Calculated properties

| crystal | symmetry | functional | average volume per atom [Å^3/atom] | experiment |
|---|---|---|---|---|
| Sb4Te3 | R-3m | r²SCAN+D4 | 32.4 | volume 31.50 Å³/atom (293 K, diffraction) |
| CaNi2O3(O2) | Pmmn, No. 59 | r²SCAN+U | 12.8 | - |
| Sn | I-43m | HSE06 | 38.5 | Sn (I41/amd): volume 27.05 Å³/atom (diffraction) |
| ordered CaSn0.5Si0.5O2I | P-1, No. 2 | r2SCAN | 22.2 | - |
| NaAgZn4Sc2O8 | R-3m | r2SCAN | 12.3 | - |
| Ta10Co10AlGe9 | P-4, No. 81 | r2SCAN | 15.2 | - |
| BeWN2 | P63mc | r2SCAN | 8.9 | - |
| KCdInSe3 | Cc, No. 9 | r²SCAN+rVV10 | 30.0 | - |
| YRh(BO3)2 | R32, No. 155 | r2SCAN | 10.4 | - |
| Y5Pt4AuSnSb4 | I-4, No. 82 | r2SCAN | 24.1 | - |
| ScRu2Ge2 | P4/nmm, No. 129 | r2SCAN | 17.0 | - |
| CoNi2Ga2Ge | Amm2 | PBEsol | 13.6 | - |
| ScMo(BO3)2 | R-3, No. 148 | r2SCAN | 10.0 | - |
| CoAl5Te3O18 | Cmm2 | r2SCAN | 9.6 | - |
| HgBe3Te4 | C2, No. 5 | HSEsol | 24.4 | - |
| ordered NaMg0.5Zn0.5P | P-6m2, No. 187 | r2SCAN | 20.9 | - |